DFT results

| crystal | symmetry | case | theory | remark | result | measured |
|---|---|---|---|---|---|---|
| Zn2Sb2Te5 | P-3m1 | - | PBE+D3(BJ) | - | mass per unit volume 6.862 g/cm³; average nearest-neighbor distance 2.902 Å; a-axis lattice constant 4.151 Å; lattice constant c 16.41 Å; average Zn-site bond length (6 nearest neighbors) 2.858 Å | - |
| AuInNI | R3m, rhombohedral | - | r²SCAN+D3(BJ) | - | mass per unit volume 8.789 g/cm³; average nearest-neighbor distance 2.513 Å; a-axis lattice constant 3.727 Å; lattice constant c 21.32 Å; average In-site bond length (3 nearest neighbors) 2.152 Å | - |
| Pt3Zn3Sn2 | Pmm2, orthorhombic | - | PBE | - | mass per unit volume 11.88 g/cm³; average nearest-neighbor distance 2.672 Å; a-axis lattice constant 4.050 Å; unit-cell parameter b 5.852 Å; lattice constant c 6.011 Å; d_avg (Zn site to first-shell neighbours) 2.634 Å | - |
| Cu | Fm-3m | - | PBE | doubtful | mass per unit volume 8.805 g/cm³ | density = 8.89 g/cm³ (fcc, 293 K) |
| MnPO3 | C2/m, monoclinic | - | rev-vdW-DF2 | - | mass per unit volume 3.769 g/cm³; average nearest-neighbor distance 1.688 Å; a-axis lattice constant 5.112 Å; unit-cell parameter b 8.853 Å; lattice constant c 5.477 Å; β (conventional cell) 107.8 deg | - |
| tetragonal BaTiO3 | P4mm | - | PBE | - | mass per unit volume 5.823 g/cm³; average nearest-neighbor distance 2.088 Å; a-axis lattice constant 3.986 Å; average Ba-site bond length (4 nearest neighbors) 2.802 Å | density = 5800 kg/m³ (literature input to plate model), a = 3.992, c = 4.036 Å (tetragonal, bulk) |
| NbSSe | P3m1, trigonal | - | PBE+D3(BJ) | - | mass per unit volume 5.649 g/cm³; average nearest-neighbor distance 2.519 Å; a-axis lattice constant 3.362 Å; lattice constant c 24.50 Å; average Nb-site bond length (6 nearest neighbors) 2.531 Å | - |
| Cd2AsCl | R-3m, rhombohedral | - | PBE | - | mass per unit volume 5.626 g/cm³; average nearest-neighbor distance 2.845 Å; a-axis lattice constant 4.154 Å; lattice constant c 19.86 Å; average Cl-site bond length (6 nearest neighbors) 3.078 Å | - |
| 2H-GaAs | - | - | PBEsol | - | mass per unit volume 5.300 g/cm³; average nearest-neighbor distance 2.448 Å; a-axis lattice constant 3.990 Å; lattice constant c 6.575 Å; average Ga-site bond length (4 nearest neighbors) 2.451 Å | a = 3.989, c = 6.564 Å (powder); GaAs (zincblende, F-43m): density = 5.3 g/cm³ (300 K) |
| NiAs-type CoS | P63/mmc, hexagonal | - | PBEsol | - | mass per unit volume 6.351 g/cm³; average nearest-neighbor distance 2.285 Å; a-axis lattice constant 3.305 Å; lattice constant c 5.029 Å; average Co-site bond length (6 nearest neighbors) 2.285 Å | density = 5.45 g/cm³ (sulfur-rich CoS1+x, x = 0.04-0.13), a = 3.374, c = 5.188 Å (B8) |
| tetragonal PbTiO3 | P4mm | - | r²SCAN | - | mass per unit volume 7.713 g/cm³; average nearest-neighbor distance 1.994 Å; a-axis lattice constant 3.867 Å; lattice constant c 4.364 Å; average Pb-site bond length (8 nearest neighbors) 2.649 Å | density = 7.78 g/cm³ (ceramic), a = 3.9, c = 4.151 Å (diffraction) |
| GdLaO3 | P3m1, trigonal | - | LDA | - | mass per unit volume 7.871 g/cm³; average nearest-neighbor distance 2.316 Å; a-axis lattice constant 3.787 Å; lattice constant c 5.845 Å; average La-site bond length (4 nearest neighbors) 2.362 Å | - |
| C15 MgZn2 | Fd-3m | -2% biaxial strain in the (001) plane | r²SCAN | - | mass per unit volume 5.505 g/cm³; average nearest-neighbor distance 2.668 Å; smallest first-neighbour distance of zinc 2.520 Å; longest center-to-vertex distance in the Zn coordination polyhedron 2.563 Å; lattice strain perpendicular to the (001) planes 1.324 % | unstrained MgZn2 (η', distorted Ni2In (B8_2) type, P21/m): density = 4.34 g/cm³ (density from lattice constants, precipitate in Al-Zn-Mg alloy, electron diffraction) |
| Zn2SSe | P3m1, trigonal | P3m1 ordered phase, 25% dissimilar pairs | PBE | - | mass per unit volume 4.591 g/cm³; average nearest-neighbor distance 2.399 Å; a-axis lattice constant 3.951 Å; lattice constant c 25.88 Å | - |
| face-centered cubic W | - | - | PBE | - | mass per unit volume 18.52 g/cm³; average nearest-neighbor distance 2.857 Å; a-axis lattice constant 4.040 Å; average W-site bond length (12 nearest neighbors) 2.857 Å | W (bcc, Im-3m): density = 19.35 g/cm³ (298 K, uncertain); W (cubic close packed, Fm-3m): a = 4.17 Å (film, evaporated on to cold surface) |
| IrNiSi | F-43m | - | PBEsol | - | mass per unit volume 11.20 g/cm³; average nearest-neighbor distance 2.377 Å; a-axis lattice constant 5.489 Å; average Ir-site bond length (4 nearest neighbors) 2.377 Å | - |
| Al3B5As8 | Pm | - | PBE+D3(BJ) | - | mass per unit volume 4.451 g/cm³; average nearest-neighbor distance 2.111 Å; a-axis lattice constant 6.003 Å; unit-cell parameter b 3.411 Å; lattice constant c 13.56 Å; β (conventional cell) 99.38 deg | - |
| ZrW | Cmmm | - | PBEsol | - | mass per unit volume 12.72 g/cm³; average nearest-neighbor distance 2.850 Å; a-axis lattice constant 3.265 Å; unit-cell parameter b 4.706 Å; lattice constant c 4.673 Å; average W-site bond length (14 nearest neighbors) 3.047 Å | - |
| cubic GaN | - | - | r²SCAN | - | mass per unit volume 6.081 g/cm³; average nearest-neighbor distance 1.951 Å; a-axis lattice constant 4.505 Å; average N-site bond length (4 nearest neighbors) 1.951 Å | density = 6.095 g/cm³ (zincblende), a = 4.52 Å (3C, 298 K) |
| Sn2I3Br3 | Pm, monoclinic | - | PBE+D3(BJ) | - | mass per unit volume 4.868 g/cm³; average nearest-neighbor distance 2.886 Å; a-axis lattice constant 6.860 Å; unit-cell parameter b 7.001 Å; lattice constant c 6.979 Å; β (conventional cell) 119.2 deg | - |
| Pb2CGe | P3m1 | - | PBEsol | - | mass per unit volume 8.455 g/cm³; average nearest-neighbor distance 2.446 Å; a-axis lattice constant 4.046 Å; lattice constant c 13.83 Å; d_avg (Pb site to first-shell neighbours) 2.479 Å | - |
| B2 VRu | - | - | PBE | - | mass per unit volume 9.270 g/cm³; average nearest-neighbor distance 2.605 Å; a-axis lattice constant 3.008 Å; average Ru-site bond length (8 nearest neighbors) 2.605 Å | a = 3 Å (diffraction) |
| BaSrZr2O6 | Cmmm, orthorhombic | - | PBEsol | - | mass per unit volume 5.837 g/cm³; average nearest-neighbor distance 2.218 Å; a-axis lattice constant 8.246 Å; unit-cell parameter b 8.301 Å; lattice constant c 4.184 Å; shortest interatomic distance involving Zr 2.079 Å | - |
| SiO2 | I41/amd | - | PBEsol | - | mass per unit volume 3.799 g/cm³; average nearest-neighbor distance 1.771 Å; a-axis lattice constant 3.516 Å; shortest interatomic distance involving Si 1.771 Å | SiO2 (amorphous, fused quartz): density = 2200 kg/m³ (298 K) |
| AuPb4 | Ccce, orthorhombic | orthorhombic Aea2 starting geometry | PBEsol | - | mass per unit volume 12.07 g/cm³; average nearest-neighbor distance 2.936 Å; a-axis lattice constant 6.901 Å; unit-cell parameter b 12.08 Å; lattice constant c 6.775 Å; shortest interatomic distance involving Au 2.936 Å | - |
| FeCo3 | Pm-3m, cubic | - | PBEsol | - | mass per unit volume 9.141 g/cm³; average nearest-neighbor distance 2.463 Å; a-axis lattice constant 3.483 Å; average Co-site bond length (12 nearest neighbors) 2.463 Å | - |
| Pd5NiTe6 | P-3m1, trigonal | - | PBE | - | mass per unit volume 8.773 g/cm³; average nearest-neighbor distance 2.769 Å; a-axis lattice constant 4.176 Å; lattice constant c 17.00 Å; average Pd-site bond length (8 nearest neighbors) 2.824 Å | - |
| Ba3VO5 | I4/mcm | - | PBE | - | mass per unit volume 5.579 g/cm³; average nearest-neighbor distance 2.221 Å; a-axis lattice constant 7.370 Å; lattice constant c 11.90 Å; average V-site bond length (4 nearest neighbors) 1.794 Å | - |
| MgCd5S6 | P3m1 | - | PBEsol | - | mass per unit volume 4.410 g/cm³; average nearest-neighbor distance 2.504 Å; a-axis lattice constant 4.113 Å; lattice constant c 20.02 Å; average S-site bond length (4 nearest neighbors) 2.514 Å | - |
| δ-CsPbI3 | - | - | PBEsol | - | mass per unit volume 5.484 g/cm³; average nearest-neighbor distance 3.291 Å; a-axis lattice constant 10.41 Å; unit-cell parameter b 4.758 Å; lattice constant c 17.63 Å; shortest interatomic distance involving Pb 3.078 Å | a = 10.45, b = 4.796, c = 17.76 Å (single crystal, 295 K, single-crystal X-ray diffraction, on the paper's own axes) |
| ScAl3N4 | Cc | - | PBE | - | mass per unit volume 3.267 g/cm³; average nearest-neighbor distance 1.923 Å; a-axis lattice constant 6.476 Å; unit-cell parameter b 11.27 Å; lattice constant c 6.007 Å; β (conventional cell) 122.5 deg | - |
| CdCu3S4 | Amm2, orthorhombic | - | PBEsol | - | mass per unit volume 4.646 g/cm³; average nearest-neighbor distance 2.268 Å; a-axis lattice constant 3.833 Å; unit-cell parameter b 8.240 Å; lattice constant c 9.763 Å; average Cu-site bond length (4 nearest neighbors) 2.253 Å | - |